Computed values

compound	space group	experimental value	functional	result
MnGa4	Im-3m	ordered moment 0.8 μB (for Mn, at 1.5 K, by neutron powder diffraction, on a polycrystal)	HSE06	spin moment per Mn atom 2.90 μ_B
Rb3Ti3O(PO4)3(P2O7)	Pca21	-	GGA-PBEsol	mean atomic volume 13.9 Å³ per atom
trigonal MnBr2	P-3m1	a = 3.869 Å (CdI2 type)	optB86b-vdW	a-axis lattice constant 3.823 Å; lattice parameter c 6.224 Å
A15 Cr3Ga	Pm-3n	-	optB86b-vdW	spin moment per Cr atom 0.00 μ_B